GFN1-xTB (tight binding) run on ZrWSSe₃ in P3m1 finished: volume per atom = 20.8 A^3/atom
r2SCAN run on In₂GaAs₂Sb in Cm, (100) plane strained biaxially by +1.6% finished: volume per atom = 29.2 A^3/atom
PET-OMAD-S (machine-learned potential) run on CaC2-type LuC₂ in I4/mmm finished: volume per atom = 12.2 A^3/atom
WC run on Pd2Si in P-62m finished: volume per atom = 14.0 A^3/atom; vs experiment: volume = 13.94 Å³/atom (diffraction)
PBE run on Co₂PdNi₄ in R3̄m finished: volume per atom = 11.7 A^3/atom
r2SCAN run on Ba₄Zr₃SnO₁₂ in P4/mmm, (001) plane strained biaxially by -1% finished: volume per atom = 14.5 A^3/atom
PBEsol+D3 run on Na₂SiO₃ in Cmc2₁, (010) plane strained biaxially by -2.4% finished: volume per atom = 12.3 A^3/atom; vs experiment: unstrained Na2SiO3 (Cmc21): volume = 12.58 Å³/atom (diffraction)
PBEsol run on Pb₂HfTiO₆ in Fm3̄m finished: volume per atom = 13.0 A^3/atom